First-principles data

| compound | space group | case | theory | remark | result | observed |
|---|---|---|---|---|---|---|
| Ti2TaSi2 | P4/mbm | - | DFT (r2SCAN) | - | density of states within about 0.2 eV of the Fermi level 0.406 states/eV per atom | - |
| ZrTiS4 | P2/m | - | rVV10 | - | volume 21.3 Å³/atom | - |
| ThCdNAs | R-3m | -0.75% uniaxial strain along [11-20] | hybrid DFT (HSE06) | - | calculated band gap 1.01 eV | - |
| Bi2OS2 | P4/nmm | +6.75% shear strain between [001] and [100] | r2SCAN+D3(BJ)+SOC | - | calculated smallest direct gap 0.501 eV | Bi2OS2 (P4/nmm): optical gap 0.99 eV (from a Tauc plot that assumes a direct transition, at an unstated temperature, by diffuse reflectance, on a powder) |
| Zr2TaRu6Zn3 | Cmmm | - | PET-OMAD-S (machine-learned potential) | - | bulk modulus 200 GPa | - |
| Cd2InPN4 | Pmn2_1 | - | DFT (r2SCAN) | doubtful | mean electronic relative permittivity 6.031; long-wavelength refractive index (mean over directions) 2.456 | - |
| HfTi4Mn | C2/m | - | DFT (PBEsol) | - | density of states within about 0.2 eV of the Fermi level 0.850 states/eV per atom; shear modulus (Hill average) 61.92 GPa; Young's modulus (Hill average) 160.8 GPa; Poisson's ratio (Hill average) 0.298; longitudinal speed of sound in a polycrystal 5.429 km/s; transverse speed of sound in a polycrystal 2.912 km/s | - |
| Al2B4As3P3 | Cm | - | DFT (PBEsol) | doubtful: it relaxed to a cell whose proportions differ from the given one's by over 8% | density of states within about 0.4 eV of the Fermi level 0.094 states/eV per atom; energy of mixing from AlB2As3 and AlB2P3 in the P3m1 structure 6.733 meV/atom | - |
| Ca3Mg | Pm-3m | - | DFT-LDA | doubtful | mean Fermi velocity 3.267 10⁵ m/s | - |
| Ti3Si4C7 | R3m | - | PET-OMat-S (machine-learned potential) | - | volume 11.7 Å³/atom | - |
| MgBi4O8 | P-1 | +2% biaxial strain in the (001) plane | DFT (r2SCAN) | without LO-TO splitting | top optical phonon 546 cm-1 | - |
| WAlSe2S2 | Cmmm | - | HISS | - | density of states within about 0.4 eV of the Fermi level 0.397 states/eV per atom; highest zone-centre vibration of the computed cell 448.4 cm⁻¹ | - |
| NbRh | P2/m | at 6 GPa | DFT (PBEsol) | - | lowest optical phonon at the zone centre (negative if imaginary) 87.25 cm⁻¹ | - |
| Ba3SrCaO5 | Cm | - | DFT (r2SCAN) | - | mean distance from Ba to its 6 nearest neighbours 2.728 Å | - |
| Ra2LaSbO6 | R-3 | on the lattice of Ra2LaBiO6 | DFT (r2SCAN) | doubtful | lowest optical phonon at the zone centre (negative if imaginary) 51.07 cm⁻¹; mean electronic relative permittivity 4.063; long-wavelength refractive index (mean over directions) 2.016; birefringence (extraordinary less ordinary index) -0.003 | - |
| Bi2Sb2SSeTe4 | Cm | +1% uniaxial strain along [001] | r2SCAN+D3(BJ) | - | calculated band gap 0.60 eV | - |